CaSn3 (Pm-3m); the RPA on formation and cohesion (on PBEsol's orbitals); RPA cohesive energy: 3.07 eV atom⁻¹
beta-AuCd; the RPA on formation and cohesion (on PBEsol's orbitals); RPA cohesive energy: 2.29 eV atom⁻¹; ΔEf^RPA: -0.22 eV atom⁻¹; vs measured: formation enthalpy -0.196 eV/atom
B2 RhIn; the RPA on formation and cohesion (on PBEsol's orbitals); RPA cohesive energy: 4.39 eV atom⁻¹
Ti4MoB2As (I4/mcm); the RPA on formation and cohesion (on PBEsol's orbitals); RPA cohesive energy: 5.52 eV atom⁻¹
AgAuCd2 (Fm-3m); the RPA on formation and cohesion (on PBEsol's orbitals); RPA cohesive energy: 2.11 eV atom⁻¹; ΔEf^RPA: -0.16 eV atom⁻¹
NaZnSb (P4/nmm); the RPA on formation and cohesion (on PBEsol's orbitals); RPA cohesive energy: 1.99 eV atom⁻¹; ΔEf^RPA: -0.40 eV atom⁻¹
L12 ZrAl3 (Pm-3m); the RPA on formation and cohesion (on PBEsol's orbitals); RPA cohesive energy: 4.39 eV atom⁻¹
Heusler LiAg2Sn; the RPA on formation and cohesion (on PBEsol's orbitals); RPA cohesive energy: 2.72 eV atom⁻¹
Ti5Al11 (I-4m2); the RPA on formation and cohesion (on PBEsol's orbitals); RPA cohesive energy: 3.98 eV atom⁻¹
YCoAl2 (Cmcm); the RPA on formation and cohesion (on PBEsol's orbitals); RPA cohesive energy: 4.21 eV atom⁻¹
Zr2In (P6_3/mmc); the RPA on formation and cohesion (on PBEsol's orbitals); RPA cohesive energy: 5.10 eV atom⁻¹
LiCu3Si (P4/nmm); the RPA on formation and cohesion (on PBEsol's orbitals); RPA cohesive energy: 3.24 eV atom⁻¹; ΔEf^RPA: -0.15 eV atom⁻¹
Ti2SnB (R-3m); the RPA on formation and cohesion (on PBEsol's orbitals); RPA cohesive energy: 4.91 eV atom⁻¹
CsCl-type PdIn; the RPA on formation and cohesion (on PBEsol's orbitals); RPA cohesive energy: 3.54 eV atom⁻¹
Ca2Sn (P63/mmc); the RPA on formation and cohesion (on PBEsol's orbitals); RPA cohesive energy: 2.71 eV atom⁻¹
TiAl2Si (I4/mmm); the RPA on formation and cohesion (on PBEsol's orbitals); RPA cohesive energy: 4.14 eV atom⁻¹
C2HN3 (Cmc21); the RPA on formation and cohesion (on PBE's orbitals); RPA cohesive energy: 4.80 eV atom⁻¹; ΔEf^RPA: 0.33 eV atom⁻¹
TiPdSi (Pnma); the RPA on formation and cohesion (on PBEsol's orbitals); RPA cohesive energy: 4.94 eV atom⁻¹
CaY2ZrO6 (R3); the RPA on formation and cohesion (on PBEsol's orbitals); RPA cohesive energy: 6.66 eV atom⁻¹
Mg2Ru5Sn2Sb (C2/m); the RPA on formation and cohesion (on PBEsol's orbitals); RPA cohesive energy: 4.62 eV atom⁻¹
LiYZr2O6 (Pmc2_1); the RPA on formation and cohesion (on PBEsol's orbitals); RPA cohesive energy: 6.67 eV atom⁻¹
Ru3ZnSi2 (P4/mmm); the RPA on formation and cohesion (on PBEsol's orbitals); RPA cohesive energy: 5.31 eV atom⁻¹; ΔEf^RPA: -0.44 eV atom⁻¹
Li3GaSn2 (I4_1/amd); the RPA on formation and cohesion (on PBEsol's orbitals); RPA cohesive energy: 2.55 eV atom⁻¹
Sr2CrN3 (P-1); the RPA on formation and cohesion (on PBEsol's orbitals); RPA cohesive energy: 4.48 eV atom⁻¹; ΔEf^RPA: -0.95 eV atom⁻¹
NaTlSn2 (I4/mmm); the RPA on formation and cohesion (on PBEsol's orbitals); RPA cohesive energy: 2.43 eV atom⁻¹
β-Li3Sb; the RPA on formation and cohesion (on PBEsol's orbitals); RPA cohesive energy: 2.50 eV atom⁻¹; ΔEf^RPA: -0.73 eV atom⁻¹
half-Heusler LiCdAs (F-43m); the RPA on formation and cohesion (on PBEsol's orbitals); RPA cohesive energy: 2.28 eV atom⁻¹
Li5Sn (Cmcm); the RPA on formation and cohesion (on r²SCAN's orbitals); RPA cohesive energy: 2.07 eV atom⁻¹
CaYRh2 (P4/mmm); the RPA on formation and cohesion (on PBEsol's orbitals); RPA cohesive energy: 4.65 eV atom⁻¹; ΔEf^RPA: -0.56 eV atom⁻¹
half-Heusler YAuSn; the RPA on formation and cohesion (on PBEsol's orbitals); RPA cohesive energy: 4.38 eV atom⁻¹
MoGe2 (Pnma); the RPA on formation and cohesion (on PBEsol's orbitals); RPA cohesive energy: 4.79 eV atom⁻¹; ΔEf^RPA: -0.21 eV atom⁻¹
Pd3In (Pm-3m); the RPA on formation and cohesion (on PBEsol's orbitals); RPA cohesive energy: 3.73 eV atom⁻¹